Simulation summary

When trigonal W$_{2}$Mo intermetallic (P-3m1) is calculated with r2SCAN+SOC, the N(E) within ~0.4 eV of E$_{F}$ is 0.455 states/eV per atom.
When trigonal MoSSe (P3m1) is calculated with PBE+D3(BJ), the lattice constant a is 3.211 Å and the c is 24.81 Å. In the lab, MoSSe (P3m1) shows a = 3.25 Å (film, 1 layer, 13 K, STM height profile).
We ran PBEsol on the orthorhombic zirconium platinum silicide ZrPtSi$_{2}$ (100) surface (Pmn2$_{1}$) (8.1 Å slab) and found that its mean nearest-neighbor separation is 2.532 Å, its film thickness measured between the outermost atomic centers is 6.279 Å and its separation of the closest pair of atoms is 2.461 Å.
We ran PBE on the (100) facet of orthorhombic AgCuAu$_{2}$Sn$_{2}$ intermetallic (Immm) (6.1 Å slab) and found that its mean nearest-neighbor separation is 2.732 Å, its film thickness measured between the outermost atomic centers is 4.016 Å and its separation of the closest pair of atoms is 2.653 Å.
When Sn substituting for Sb in GeSb2Te4 (R-3m) (1 in 8) is calculated with PET-MAD-S 1.6 (machine-learned potential), the energy of substitution is -0.32 eV.
We ran SCAN on triclinic HfTiGe$_{2}$O$_{8}$ (P-1) and found that its E$_{mix}$ (ref. TiGeO$_{4}$ and HfGeO$_{4}$, both P21/c) is 5.907 meV per atom.
We ran PBE on a Ge atom occupying a vanadium lattice site (Ge(V)) in gallium vanadium carbide (GaVC2) (R3m, rhombohedral) (1 in 7) and found that its energy of substitution is 1.82 eV.
When S$_{\mathrm{As}}$ (next to 3 Ga and 1 In) in monoclinic In$_{3}$Ga$_{4}$P$_{5}$As$_{2}$ (Cm) (1 of 4 replaced) is calculated with r2SCAN (remark: doubtful), the energy of substitution is 0.44 eV.
When GeSi5N8 (I-4) is calculated with mBJ, the calculated maximum gap around the Fermi energy is 4.677 eV and the calculated energy separation between the highest filled and lowest empty states is 4.677 eV.
We ran rev-vdW-DF2 on Ge$_{\mathrm{Si}}$ (site 4 of 4) in monoclinic ordered Hf$_{0.25}$Ti$_{0.75}$Si (Pm) (dopant: Ge, 12.5%) and found that its N(E) within ~0.4 eV of E$_{F}$ is 0.400 states/eV per atom.
When the orthorhombic ordered Ge$_{0.5}$Si$_{0.5}$O$_{2}$ (010) surface (Cmmm) (6.1 Å slab) is calculated with PBE0@PBE, the conduction band minimum below the vacuum level is 4.58 eV.
When a sheet of monoclinic SnGeSSe$_{3}$ (Pm) (2 ML) is calculated with r2SCAN+D3(BJ) (remark: doubtful), the conduction band minimum below the vacuum level is 5.52 eV.